Cu2MgS2Se2Si (Fmm2, No. 42)
functional: hybrid DFT (HSE06)
calculated direct band gap: 2.437 eV

CdZn6S7 (R3m)
functional: PBE0
calculated direct band gap: 3.424 eV
GH: 31.39 GPa
VRH Young's modulus: 82.35 GPa
elastic constant C11: 121.5 GPa
elastic constant C12: 50.39 GPa
elastic constant C13: 43.85 GPa

Ge2PbSeTe2 (P3m1, No. 156)
functional: DFT (LDA)
calculated direct band gap: 0.656 eV

BrH4ILiNaO2 (Pm, No. 6), at 2 GPa
functional: DFT (LDA)
calculated direct band gap: 3.955 eV

Ga2S2Te (Cc, No. 9)
functional: GW (G0W0@PBEsol)
calculated direct band gap: 2.772 eV

tetragonal perovskite lead(II) titanate
functional: WC
calculated direct band gap: 1.939 eV

Sc2InGaN4 (P2/m), +1.6% biaxial strain in the (001) plane
functional: DFT (r2SCAN)
calculated direct band gap: 2.265 eV

cadmium silicon diphosphide (I-42d, No. 122), -1.5% biaxial strain in the (001) plane
functional: hybrid DFT (HSE06)
calculated direct band gap: 2.192 eV
expt.: unstrained CdSiP2 (I-42d): smallest direct gap 2.71 eV (300 K, reflectance spectra)

K2NaP (F-43m)
functional: WC
calculated direct band gap: 0.988 eV

Al5N2P3 (Imm2, No. 44), on the lattice of Al5N2As3
functional: evGW0@r2SCAN
calculated direct band gap: 1.278 eV

trizinc dinitride (R-3c, No. 167)
functional: DFT (r2SCAN)
calculated direct band gap: 0.252 eV
expt.: Zn3N2 (cubic anti-bixbyite, Ia-3): band gap 1.2 eV (film, optical transmittance and reflectance)

Br5HfIRb2 (I4mm, No. 107)
functional: DD-RSH-CAM
calculated direct band gap: 5.207 eV

Nb2PdS6 (C2/m, No. 12)
functional: HISS
remark: doubtful
calculated direct band gap: 0.738 eV

zincblende boron monoarsenide, at 6 GPa
functional: hybrid DFT (HSE06)
calculated direct band gap: 4.180 eV
expt.: BAs (zinc blende, F-43m) at ambient pressure: smallest direct gap 4.12 eV (300 K, spectroscopic ellipsometry)

Ca2HfO6Sn (C2/m, No. 12), on the lattice of Sr2HfSnO6
functional: HLE17
calculated direct band gap: 3.910 eV

B2S6SiSr (P1, No. 1)
functional: DSH
calculated direct band gap: 4.396 eV

magnesium metagermanate ilmenite
functional: r2SCAN0
calculated direct band gap: 7.306 eV
expt.: MgGeO3 (Pbca): optical gap 5.68 eV (polycrystal, 295 K, diffuse reflectance)

bismuth oxyselenide (I4/mmm, No. 139), +3% biaxial strain in the (100) plane
functional: HISS
calculated direct band gap: 2.127 eV
E(ε) − E(0): 15.73 meV/atom
half-trace of the in-plane stress tensor (compression negative): 4.475 GPa

N4Sc2SnZn (I-4, No. 82)
functional: MS0
calculated direct band gap: 2.752 eV

MgPbSe2 (P-3m1)
functional: HLE17
calculated direct band gap: 1.550 eV

CuNa5Sb2 (R-3m, No. 166)
functional: DFT (LDA)
calculated direct band gap: 0.676 eV

CsLiI2 (P4/nmm), +1.5% uniaxial strain along [001]
functional: GW (G0W0@r2SCAN)
calculated direct band gap: 6.059 eV

CGe3Si6 (Cm, No. 8), -3% uniaxial strain along [001]
functional: BLYP
calculated direct band gap: 0.469 eV

CdAl4Sb4Te (R3m)
functional: optB86b-vdW
calculated direct band gap: 1.163 eV